Simulation summary

| Formula | Symmetry | Case | Functional | Remark | Result | expt. |
|---|---|---|---|---|---|---|
| orthorhombic K$_2$PdBi$_2$ | Cmcm | - | AMSET (on HSE06's bands) | - | μ$_e$ in the photodiode 132.0 cm²/Vs; hole mobility in the photodiode 86.1 cm²/Vs | - |
| BiTaO4 | Pnna | - | derived from AMSET without the carriers' screening of phonons (r2SCAN's bands fitted to HSE06's, with spin-orbit coupling), and from the phonons' Boltzmann equation (r2SCAN) | - | ZT_max (p-type, T = 600 K, κ$_{ph}$ scaled from 300 K) 0.0968 | - |
| La3NTe3 | Pnma | - | r²SCAN | - | κ$_L$ along the highest-κ direction at room temperature (r2SCAN, BTE) 1.66 W m-1 K-1 | - |
| orthorhombic LiCaTa$_2$O$_6$F | Imma | - | r²SCAN | - | modulus of rigidity 95 GPa; Young's modulus 233 GPa | - |
| orthorhombic Ca$_2$IrO$_5$ | Pnma | - | r²SCAN | - | net spin moment 0.00 μB per atom | - |
| tetragonal MgZnS$_2$ | P-4m2 | - | a photodiode's simulation (drift-diffusion, with HSE06's gap and AMSET on r2SCAN's bands) | - | product of 3 dB bandwidth and QE 0.00 GHz; quantum efficiency at a wavelength of 355 nm 0.00 % | - |
| tetragonal CaSiP$_2$ | I-42d | - | r2SCAN with independent particles and HSE06's gap | - | spread in the absorption edge across light polarizations 0.03 eV; electronic contribution to the relative permittivity at the independent-particle level 8.57; theoretical maximum solar cell efficiency for a film 500 nm thick 6.2 %; linear absorption coefficient at a wavelength of 589 nm 0.00 per μm | - |
| rhombohedral CdInSbTe | R3m | - | AMSET without the carriers' screening of phonons (r2SCAN's bands fitted to HSE06's, with spin-orbit coupling) | - | AMSET hole drift mobility at T = 600 K 92 cm²/Vs; (S²σ)_max for hole doping (AMSET, T = 600 K) 16.2 μW/(cm K²); AMSET-predicted Seebeck coefficient α at n$_h$ = 10¹⁹ cm⁻³ and T = 600 K 295 μV/K; p-type zT_max at 600 K for an assumed κ$_{lat}$ 0.57; AMSET hole mobility along the second-best axis at 600 K 120 cm²/Vs; intrinsic hole–polar-phonon scattering rate at 600 K 49.4 per ps | - |
| spinel cadmium indium oxide | Fd-3m | - | Boltzmann equation in the hybrid HSE06 | - | κ$_C$/(κ$_P$ + κ$_C$) at room temperature (phonon BTE, HSE06) 3.07 %; κ$_{ph}$ anisotropy ratio (max/min, 300 K, HSE06-BTE) 1.00; lowest principal lattice thermal conductivity κ$_{lat}$ at room temperature with the HSE06 hybrid functional 17.2 W m-1 K-1; mean ratio of phonon linewidth to phonon frequency at room temperature from the Boltzmann equation with HSE06 force constants 1.56 %; average κ$_L$ at room temperature (HSE06, BTE) 17.23 W m-1 K-1 | - |
| orthorhombic YbBr$_2$ (ytterbium dibromide) | Pbcn | (121) surface plane | r²SCAN | perhaps lowered by a distortion | specific surface energy 0.38 J/m2 | - |
| tetragonal BeCdGe$_2$P$_4$ | I-4 | - | HSE06 | - | lattice thermal conductivity κ$_a$ at room temperature (Boltzmann transport, HSE06 hybrid functional) 22.88 W m-1 K-1; bb component of the lattice thermal conductivity tensor at room temperature (BTE with HSE06 force constants) 22.88 W m-1 K-1; component of the lattice thermal conductivity tensor along c at room temperature (DFT-HSE06, BTE) 19.49 W m-1 K-1; phonon mean free path at 50% cumulative lattice thermal conductivity at room temperature (BTE, HSE06) 433.1 nm; directionally averaged lattice thermal conductivity κ$_L$ of the isotopically pure crystal at room temperature from the HSE06 phonon BTE 23.68 W m-1 K-1; proportion of heat-carrying phonon scattering due to 4-phonon interactions at room temperature (Peierls-Boltzmann equation, HSE06 hybrid functional) 6.5 % | - |
| orthorhombic MgAl$_2$O$_4$ (magnesium aluminium oxide) | Imma | - | r²SCAN | - | lattice contribution to the thermal conductivity along a at room temperature (Boltzmann transport, r2SCAN functional) 47.62 W m-1 K-1; lattice thermal conductivity along the b axis at room temperature (BTE, r2SCAN) 45.87 W m-1 K-1; κ$_L$,c(300 K) from DFT (r2SCAN) + phonon BTE 47.92 W m-1 K-1; phonon mean free path at 50% cumulative lattice thermal conductivity at room temperature (BTE, r2SCAN) 102.6 nm; direction-averaged phonon thermal conductivity of the isotopically pure crystal at room temperature from the Boltzmann transport equation with r2SCAN 47.98 W m-1 K-1; fractional four-phonon contribution to the inverse lifetime of heat-carrying phonons at room temperature from Boltzmann transport theory at the r2SCAN level 2.9 % | MgAl2O4 (spinel, Fd-3m): thermal conductivity 14.6 W/(m K) (298 K), thermal conductivity 15.1 W/(m K) (ceramic) |
| orthorhombic HgSnSe | Cmme | - | r2SCAN+rVV10 | - | width of the energy window where the principal components of Re ε differ in sign 0.00 eV; chroma C* 3; color coordinate L* 80; color coordinate a* -2; CIELAB b* -2; minimum principal-axis plasma energy ħω_p,min 2.99 eV | - |
| tetragonal Hf$_2$Pd | I4/mmm | spin-orbit: if heavy | Eliashberg theory (on r2SCAN's linear response, with PBEsol's spin-orbit correction) | - | superconducting transition temperature from isotropic Eliashberg theory 0.0 K; anisotropic Eliashberg T$_c$ (r2SCAN, with any spin-orbit correction) 0.2 K; electron-phonon coupling constant λ 0.36; α²F-weighted log-average phonon energy from r2SCAN, including any correction for SOC 10.9 meV; linear specific heat coefficient γ$_{el}$ (r2SCAN, incl. any SOC correction) 5.38 mJ/(mol K²); r2SCAN λ⟨ω²⟩ with spin-orbit correction where applied 56 meV² | - |
| orthorhombic CaAlO(BO$_3$) | Ccc2 | - | r²SCAN | - | atomic volume 12.9 Å³ per atom | volume 12.89 Å³/atom (diffraction) |
| KCu2NbSe4 | Ama2 | - | HSE06 | - | computed E$_g$ 2.27 eV | - |
| triclinic MgPd$_7$Au$_4$ | P-1 | - | PBEsol | - | net spin moment 0.00 μB per atom | - |
| Y3As2Te | P-3m1 | - | r²SCAN | - | ρ$_{calc}$ 5.75 g cm⁻³; energy relative to competing phases 1 meV per atom; cohesion energy 5.19 eV atom⁻¹; DOS at the Fermi level 0.23 per eV per atom | - |
| rhombohedral ZnNiF$_6$ | R-3 | - | r²SCAN | - | net spin moment 0.00 μB per atom | - |
| rhombohedral Hf$_2$CuAl$_3$ | R-3m | - | r²SCAN | - | E$_p$,mid/E$_p$,max of the three principal plasma energies 0.96; flat-surface solar absorptance 45 %; visible light transmittance of a film 10 nm thick 22.9 %; quasi-static Q$_{LSPR}$ (−ε$_1$/ε$_2$) at 555 nm 0.00; reflectance (555 nm) 50 %; reflectance difference between polarizations at 555 nm 5 points | - |
| YSb3S6 | P21/m | - | r2SCAN+rVV10 | - | phonon mean free path at 50% cumulative lattice thermal conductivity at room temperature (BTE, r2SCAN) 21.9 nm; direction-averaged phonon thermal conductivity of the isotopically pure crystal at room temperature from the Boltzmann transport equation with r2SCAN 1.63 W m-1 K-1; fractional four-phonon contribution to the inverse lifetime of heat-carrying phonons at room temperature from Boltzmann transport theory at the r2SCAN level 13.7 %; κ$_L$ along the highest-κ direction at room temperature (r2SCAN, BTE) 3.04 W m-1 K-1 | - |
| orthorhombic distrontium silicide | - | carriers: both | a thermal average over PBEsol's bands (fitted to HSE06's) | - | electron conductivity effective mass (HSE06) 0.278 m0 | - |
| orthorhombic Pb$_3$TiO$_5$ | Pmm2 | - | r²SCAN | - | optical dielectric constant calculated with r2SCAN 6.10 | - |
| Dy2MnPdO6 | P21/c | - | r2SCAN+U | - | phonon mean free path at 50% cumulative lattice thermal conductivity at room temperature (BTE, r2SCAN+U) 52.9 nm; four-phonon contribution to the total scattering rate of heat-carrying phonons at room temperature (BTE, r2SCAN+U) 9.0 % | - |